Simulation summary

## TiHfC2 (P4/mmm, tetragonal)
DFT (LDA) results
volume: 10.9 Å³/atom

## VNbN2 (P-6m2, hexagonal)
DFT (r2SCAN) results
volume: 9.7 Å³/atom

## zinc-blende AlAs (F-43m, cubic), uniaxial strain ε = +1.5% along [111]
DFT (PBE) results
volume: 23.7 Å³/atom
measured: unstrained AlAs (F-43m): volume 22.67 Å³/atom (diffraction)

## bcc Rb, pressurized to 3 GPa
SevenNet-0 (machine-learned potential) results
volume: 58.4 Å³/atom
measured: Rb (Im-3m) at ambient pressure: volume 88.37 Å³/atom (77 K, diffraction)

## GeSi3 (P-4m2, tetragonal)
DFT (r2SCAN) results
volume: 20.7 Å³/atom

## tetragonal perovskite PbTiO3, -2.4% (001) biaxial strain
DFT (LDA) results
volume: 12.3 Å³/atom
measured: unstrained PbTiO3 (P4mm): volume 12.68 Å³/atom (298 K, diffraction)

## hexagonal MoP
revTPSS results
volume: 14.2 Å³/atom
measured: volume 14.35 Å³/atom (diffraction)

## CuZnN (F-43m, cubic)
MACE-MPA-0 (machine-learned potential) results
volume: 11.3 Å³/atom

## GaAl2As2Sb (I-4m2, tetragonal)
PET-OMat-S (machine-learned potential) results
volume: 25.8 Å³/atom

## hcp Sc
DFT (r2SCAN) results
volume: 25.0 Å³/atom
measured: volume 24.97 Å³/atom (diffraction)

## chalcopyrite Ga2PAs (I-42d)
PET-OMAD-S (machine-learned potential) results
volume: 21.3 Å³/atom

## GeS (R3m, rhombohedral)
DFT (PBEsol) results
volume: 19.2 Å³/atom
measured: GeS (Pnma): volume 20.48 Å³/atom (diffraction)